{"formula": "GeHF2(NEt2), 450 °C", "xc": "B3LYP-D3(BJ) saddle energies with OrbMol vibrations in transition-state theory and a hole-coating simulation", "log10 of the precursor exposure needed to coat the hole, in Pa·s": 2.23}
{"formula": "(1 1 2) CaRu2GeN surface", "sg": "Cmcm", "xc": "RPBE", "RPBE energy barrier for N2 dissociation from the molecularly adsorbed state [eV]": 2.24, "RPBE activation energy for N2 dissociation from the gas phase [eV]": 1.86, "DFT-RPBE energy of side-by-side N2 dissociation products [eV]": 0.83, "transition-state energy ETS for dissociative adsorption of N2 with the RPBE functional [eV]": 1.86, "ΔE_ads of undissociated N2 at the RPBE level [eV]": -0.38}
{"formula": "Rh3PbGe2", "sg": "P21/c", "xc": "DFT-PBEsol", "mass per unit volume [g/cm^3]": 11.15, "density of states at the Fermi energy [per eV per atom]": 0.35}
{"formula": "scheelite-type hafnium silicate", "xc": "DFT-HSE06", "calculated VBM–CBM gap [eV]": 6.75, "lab value": "HfSiO4 (amorphous): band gap = 6.0 eV"}
{"formula": "YAu (B2) structure at a richness in gold of 1", "xc": "VASP (PBEsol)", "A_{100}/A_total [%]": 4.69, "workfunction spread [meV]": 247, "mean surface stress τ [N/m]": 1.73}
{"formula": "scheelite-type silver periodate", "xc": "DFT-HSE06", "calculated Eg (direct) [eV]": 1.79}
{"formula": "orthorhombic indium monosulfide", "xc": "r²SCAN+rVV10", "mass per unit volume [g/cm^3]": 5.15, "energy relative to competing phases [meV per atom]": -35, "cohesive energy of the solid [eV per atom]": 3.57, "lab value": "density = 5.2 g/cm³ (orthorhombic, 298 K)"}
{"formula": "P-doped ZnTe (10^19.3 cm⁻³) grown at 1000 °C with an anion share of 0.33", "xc": "HSE (33% exchange) defect energies with mass action", "log₁₀ of the free-hole density nh in cm⁻³": 19.30, "log10 of the compensating charge density in cm⁻³": 16.95, "supersaturation (μ − μ_sat) [eV]": -0.110}
{"formula": "half-Heusler MgCuSn", "xc": "DFT-r2SCAN", "atomic volume [A^3/atom]": 19.6, "lab value": "volume = 20.09 Å³/atom (diffraction)"}
{"formula": "Os2BeSi2", "sg": "I4/mmm", "xc": "DFT-r2SCAN", "ΔHf [eV per atom]": -0.38}
{"formula": "Cu2As", "sg": "P4/nmm", "case": "(100) surface", "xc": "RPBE", "CH3 adsorption energy (RPBE) [eV]": 0.85}
{"formula": "Cu-doped ZnTe (10^16.9 cm⁻³) grown at 600 °C with an anion share of 0.93", "xc": "VASP (PBEsol with hybrid band edges)", "remark": "in holes, at the solubility limit", "log10 doping limit (cm⁻³)": 18.22}
{"formula": "pure-silica chabazite (SiO2)", "xc": "DFT-r2SCAN", "mass per unit volume [g/cm^3]": 1.51, "energy relative to competing phases [meV per atom]": 21, "cohesive energy of the solid [eV per atom]": 6.45, "lab value": "SiO2 (hexagonal): density = 2.65 g/cm³ (298 K); SiO2 (α-tridymite): cohesive energy = 6.3675 eV per atom (0 K)"}
{"formula": "Rb3Cu3Sb2", "sg": "R-3m", "xc": "DFT-HSE06", "calculated Eg (direct) [eV]": 1.89}
{"formula": "Li2MoO4", "sg": "P21/c", "xc": "DFT-PBEsol", "magnetization M [Bohr magnetons per atom]": 0.00}
{"formula": "Ba2NbMo3P4", "sg": "P42/mcm", "case": "(001) surface, another cut", "xc": "DFT-PBE", "surface energy [J/m2]": 1.07}
{"formula": "ordered K0.5Li0.5O", "sg": "P63/mmc", "xc": "DFT-r2SCAN", "atomic volume [A^3/atom]": 12.7}
{"formula": "Si: silicon with 3 B added and 4 Si removed, in charge state −2, structure b1d139", "xc": "Our DFT code (PBEsol)", "energy relative to the starting structure [eV]": -2.39}
{"formula": "defect chalcopyrite HgAl2Te4", "xc": "vdW-DF3-opt2", "mass per unit volume [g/cm^3]": 5.63, "energy relative to competing phases [meV per atom]": -29, "lab value": "density = 5.81 g/cm³ (defect chalcopyrite, structure assignment uncertain)"}
{"formula": "Ba2ScInO5", "sg": "P4/nmm", "xc": "DFT-r2SCAN", "magnetization M [Bohr magnetons per atom]": 0.00}
{"formula": "HF with CC(F)(F)C(=O)O at 250 °C and 10000 Pa", "xc": "B3LYP-D3(BJ) saddle energies with OrbMol vibrations in Eyring rates", "remark": "the pressure is the additive's, beside 1,000 Pa of HF", "fractional contribution of the additive to the nitride etch rate": 0.94, "log₁₀ of the selectivity S for nitride": 4.03}
{"formula": "ZnInAlSe4", "sg": "I-4", "xc": "r²SCAN+rVV10", "atomic volume [A^3/atom]": 25.5}
{"formula": "KAgBr2", "sg": "P2/m", "xc": "r²SCAN+rVV10", "ΔHf [eV per atom]": -1.14}
{"formula": "Si in Ge(001) at +0.5% strain under I at Δμ = −0.28 eV", "xc": "VASP (PBE)", "surface free energy γs [J/m2]": 0.599, "distance from a phase boundary [eV]": 0.16, "ΔE_seg [eV]": -0.0998}
{"formula": "BaSrAlGe", "sg": "P3m1", "xc": "r²SCAN+rVV10", "ΔHf [eV per atom]": -0.41}
{"formula": "GaAs grown at 700 °C with anion share 0.5, incorporating 32% AlAs and 10^17.4 beryllium atoms per cm³", "xc": "HSE (33% exact exchange) defect energies in mass action", "remark": "in holes, at the solubility limit", "log10 doping limit (cm⁻³)": 19.26}
{"formula": "Au3P2", "sg": "P6/mmm", "xc": "DFT-r2SCAN", "calculated VBM–CBM gap [eV]": 0.00}
{"formula": "AgCuO2", "sg": "C2/m", "xc": "r²SCAN+rVV10", "ΔHf [eV per atom]": -0.52}
{"formula": "(1 0 0) Th3SnB surface", "sg": "Pm-3m", "xc": "r²SCAN+rVV10", "surface energy [J/m2]": 1.12}
{"formula": "Li2MgPb", "sg": "F-43m", "xc": "DFT-r2SCAN", "ΔHf [eV per atom]": -0.34}
{"formula": "Sm9S8F11", "sg": "Imm2", "xc": "DFT-r2SCAN", "atomic volume [A^3/atom]": 16.7}
{"formula": "SrAl2GeO6", "sg": "P-1", "xc": "DFT-PBEsol", "mass per unit volume [g/cm^3]": 4.47}